* TiSnPb2O6 (No. 225): PBEsol volume 12.8 Å³ per atom
* orthorhombic strontium stannate (No. 62), sheared by +5.4% between the [001] and [010] axes: r2SCAN+D3(BJ)-ATM electron effective mass 0.36 electron masses
* MnRb3H6 (No. 225): r2SCAN+SOC magnetic moment 0.20 μB per atom
* Zr2TiVS8 (P-3m1), at 1 GPa: HSE06+D3(BJ) magnetic moment 0.09 μB per atom
* zirconium molybdate (No. 164): r2SCAN+D3(BJ) volume 15.6 Å³ per atom; vs experiment: ZrMo2O8 (C2/c): volume = 13.00 Å³/atom (diffraction)
* MnPd4Ni (P-1): r²SCAN (remark: doubtful) volume 14.3 Å³ per atom
* Zn2Pb2SrBaN4 (No. 38): r²SCAN hole mass (harmonic mean over directions) 0.285 m_e
* Ta2HfTe6 (No. 12), under 1 GPa: vdW-DF2 density of states within about 0.2 eV of the Fermi level 0.579 states/eV per atom
* uranium diantimonide (No. 129), uniaxial strain ∥ [100]: +0.5%: PBEsol volume 25.6 Å³ per atom; vs experiment: unstrained USb2 (P4/nmm): volume = 26.59 Å³/atom (diffraction)
* Ag2AlInS2Te2 (C2): GW (G0W0@HSE06) theoretical smallest direct gap 1.862 eV
* Ag2Cu7 (No. 162), sheared by +1.5% between the [0001] and [1-100] axes: r²SCAN energy relative to the unstrained cell 0.434 meV/atom, shear stress 0.717 GPa
* Rh3Ca2P (No. 166): PBEsol+DMFT largest lasting moment of a d shell in the paramagnet 0.049 μB, largest instantaneous moment of a d shell 1.079 μB, mass enhancement of the quasiparticles 1.101
* Pb4SSe2Te (R-3m), R3m order with 40% unlike pairs: r²SCAN energy relative to the R3m order with 20% unlike pairs 0.121 meV/atom
* strontium hexafluoroaurate (No. 115): PET-MAD-S 1.6+D3(BJ) (machine-learned potential) lowest optical phonon at the zone centre (negative if imaginary) -48.75 cm⁻¹
* ScZn2LiO4 (No. 40): evGW@r2SCAN theoretical band gap 5.32 eV
* BFN (No. 123), P4/mmm symmetry prior to optimization: r²SCAN magnetic moment 0.48 μB per atom
* Sn2Co3Cr2 (No. 160): BEEF-vdW density of states within about 0.2 eV of the Fermi level 1.040 states/eV per atom, spin polarisation near the Fermi level 87.87 %, largest spin moment on one atom 2.518 μB
* MgCdO2 (No. 122): PBEsol volume 13.9 Å³ per atom
* C5H12Te4 (No. 82): SCAN (remark: doubtful) hole mass (harmonic mean over directions) 1.882 m_e
* MgLi3Ir8Ge4 (No. 139): HSE06 formation energy -0.38 eV per atom
* Ag2SmGe2 (No. 139), +2% biaxial strain in (001), no Poisson relaxation: MACE-MPA-0 (machine-learned potential) energy relative to the unstrained cell 8.588 meV/atom, mean in-plane stress, positive in tension 3.201 GPa
* Y3InTe6 (R3m): r2SCAN+D3(BJ) hole mass (harmonic mean over directions) 0.607 m_e
* Ba3FeTa2O9 (P-3m1), +1.5% biaxial strain in the (0001) plane: r2SCAN+rVV10 volume 13.8 Å³ per atom
* Al2TeO6 (No. 162), (11-20) biaxial strain, ε = +3%: HLE16 (remark: doubtful) hole mass (harmonic mean over directions) 1.014 m_e
* In4NPSb2 (No. 160), +3% biaxial strain in (0001), no Poisson relaxation: r²SCAN mean distance to the nearest neighbour 2.542 Å, shortest distance from N to its first shell of neighbours 2.164 Å, longest distance from N to its first shell of neighbours 2.164 Å
* B2PN (Amm2): r2SCAN+rVV10 electron effective mass 0.40 electron masses
* LiIrNiGa (F-43m): PBEsol (remark: without LO-TO splitting) highest zone-center phonon 487 cm⁻¹
* CoFePI, 2D sheet, isotropic in-plane strain of +1%: rSCAN theoretical band gap 0.00 eV
* Na3TeF (Pm-3m), +1.5% biaxial strain in the (001) plane, other dimensions held: WC electron effective mass 0.23 electron masses
* Na2PtC6N6 (P-31m), +1.5% biaxial strain in the (0001) plane: HSE06 strain normal to the (0001) plane -1.445 %
* Mg3GeO (No. 221): MACE-MPA-0 (machine-learned potential) lowest optical phonon at the zone centre (negative if imaginary) 128.6 cm⁻¹
* Au2CuPbTe4 (I-42m): r²SCAN elastic constant C33 60.38 GPa, elastic constant C44 17.82 GPa, Poisson's ratio (Hill average) 0.392, longitudinal speed of sound in a polycrystal 2.946 km/s, transverse speed of sound in a polycrystal 1.242 km/s, elastic Debye temperature 132.9 K